We ran LDA on monoclinic MnPS$_{3}$ (C2/m) (-0.8% biaxial strain in the (001) plane) and found that its maximum spin magnetic moment on a single atom is 4.132 Bohr magnetons. As measured, unstrained MnPS3 (monoclinic layered, antiferromagnetic, C2/m) has an ordered moment of 4.43 μB (for Mn, neutron powder diffraction).
We ran GGA-PBE on tetragonal Sc$_{2}$TiS$_{4}$Cl$_{2}$ (I4/mmm) and found that its formation energy from the elements is -1.50 eV per atom.
We ran GGA-PBEsol on MgGeO3 (C2/m) (+3% biaxial strain in the (001) plane, other dimensions held) and found that its E$_{strain}$ is 13.29 meV per atom and its avg. in-plane stress (+ = tension) is 6.505 GPa.
When monoclinic W$_{2}$MoGeSi$_{5}$ (Cm) is calculated with GGA-PBE, the formation energy from the elements is -0.31 eV per atom.
When La3BiAl2O9 (P4/mmm) is calculated with PET-OMat-S (machine-learned potential), the mean atomic volume is 13.4 Å^3/atom.
We ran r²SCAN on orthorhombic Ag$_{2}$S (Cmcm) (started as P21/c) and found that its mean atomic volume is 20.4 Å^3/atom. In experiments on Ag2S (P21/c), the volume is 18.95 Å³/atom (diffraction).
When RbSnClI2 (P4/mmm) (at 4 GPa) is calculated with PBEsol+D3(BJ), the calculated band gap is 0.00 eV.
When orthorhombic Sc$_{3}$InN$_{4}$ (Cmmm) (-2.4% biaxial strain in the (001) plane) is calculated with GGA-PBEsol, the unit cell dimension a is 6.194 Å, the cell parameter along the b axis is 8.849 Å, the length of lattice vector c is 3.241 Å, the density ρ is 5.715 g/cc, the mean nearest-neighbour distance is 2.195 Å and the minimum first-shell distance around N is 2.153 Å.
When tetragonal PbAl$_{2}$HfO$_{6}$ (I-42m) is calculated with r²SCAN, the mean atomic volume is 10.3 Å^3/atom.
We ran r²SCAN on δ-TaN (Fm-3m) and found that its mean atomic volume is 10.7 Å^3/atom. When TaN (P6/mmm) is measured, the volume is 11.28 Å³/atom (diffraction).
When tetragonal HfCr$_{2}$Ni$_{9}$ (I4/mmm) is calculated with GGA-PBE, the magnetization M is 0.00 μ_B/atom.
We ran GW (G0W0@PBEsol) on half-Heusler ScPtSb and found that its calculated E$_{g}$ (direct) is 0.920 eV.
When monoclinic PdNi$_{3}$Ge$_{2}$Si$_{2}$ (Pm) (-1.5% biaxial strain in the (010) plane) is calculated with AM05, the DOS within ~0.2 eV of E$_{F}$ is 0.288 states/eV per atom.
We ran GGA-PBE on orthorhombic CaS$_{3}$ (Pmm2) (at 0.5 GPa) (remark: doubtful) and found that its DOS within ~0.2 eV of E$_{F}$ is 0.166 states/eV per atom.
When an atomically thin sheet of Bi$_{3}$SbSe$_{6}$ is calculated with GGA-PBE, the mean nearest-neighbour distance is 2.872 Å, the distance between the outermost atomic planes is 7.025 Å, the unit cell dimension a is 4.153 Å, the cell parameter along the b axis is 7.207 Å and the mean first-shell distance at the Se site is 2.975 Å.
We ran rev-vdW-DF2 on rhombohedral BaPb$_{2}$C$_{2}$O$_{6}$F$_{2}$ (R-3m) (-0.75% biaxial strain in the (10-10) plane) and found that its E$_{strain}$ is 0.624 meV per atom and its avg. in-plane stress (+ = tension) is -0.651 GPa.